Calculated properties

Compound & Symmetry & System & Functional & Remark & Result & measured \\
\hline
tetragonal Fe$_2$CoPt$_5$Ni$_2$ & P4mm, no. 99 & ε$_{biax}$ = +0.5% in the (100) plane & PBE & - & density of states within about 0.2 eV of the Fermi energy 1.085 states/eV per atom; spin polarization near the Fermi level -50.69 %; max. atomic spin moment m$_s$ 2.976 Bohr magnetons; strain energy 0.820 meV/atom; average in-plane stress (tensile positive) 1.976 GPa & - \\
orthorhombic InAlPSb & Pmm2, no. 25 & - & PBE & - & calculated density 4.373 g/cm³; average nearest-neighbour interatomic distance 2.550 Å; a-axis length 4.245 Å; b 4.322 Å; lattice parameter c 6.097 Å; Al-site bond length averaged over the 4 nearest neighbours 2.561 Å & - \\
Ba2ZrSnO6 & P4/mmm & on the lattice of Pb2ZrSnO6 & r2SCAN & - & CBM effective mass 0.33 m₀ & - \\
monoclinic ordered Sc$_{0.75}$In$_{0.25}$N & C2/m, no. 12 & ε$_{biax}$ = -3% in the (001) plane & PBE & - & a-axis length 10.36 Å; b 3.142 Å; lattice parameter c 5.693 Å; calculated density 5.546 g/cm³; average nearest-neighbour interatomic distance 2.204 Å; shortest N–neighbor distance in the first coordination shell 2.183 Å & - \\
rhombohedral BaMgF$_4$ (barium magnesium fluoride) & R$\bar{3}$m, no. 166 & - & PET-MAD-S 1.6 (machine-learned potential) & - & volume 14.8 A^3/atom & BaMgF4 (Cmc21): volume 14.43 Å³/atom (10 K, diffraction) \\
TaNbAs2 & Imm2 & +0.5% biaxial strain in the (001) plane & PBEsol & - & volume 17.2 A^3/atom & - \\
MnLa2Se2Te2 & - & sheet & HSE06 & - & max. atomic spin moment m$_s$ 4.519 Bohr magnetons & - \\
Heusler ScCu$_2$In & - & - & PBE & - & density of states within about 0.2 eV of the Fermi energy 0.378 states/eV per atom; ⟨v$_F$⟩ 6.023 10⁵ m/s; Drude ħω_p (rms average over x, y and z) 4.802 eV; product of resistivity and electron mean free path, averaged over directions 13.42 10⁻¹⁶ Ω m² & - \\
orthorhombic Ga$_3$N$_2$As & Imm2, no. 44 & - & PBE & - & volume 15.0 A^3/atom & - \\
tetragonal Cu$_2$Co$_2$AsSb & P4mm, no. 99 & - & PET-OMat-S (machine-learned potential) & without LO-TO splitting & highest phonon wavenumber at q = 0 (without LO–TO splitting) 257 1/cm & - \\
CdP2 & I4122 & - & PBEsol+D3(BJ) & - & theoretical E$_g$^dir 1.557 eV & CdP2 (P43212): band gap 2.02 eV (single crystal, 293 K) \\
chalcopyrite-type zinc tin phosphide & - & +3% strain along [001], no Poisson relaxation & SevenNet-0 (machine-learned potential) & - & strain energy 5.645 meV/atom; σ$_{uniaxial}$ (tensile > 0) 2.534 GPa & - \\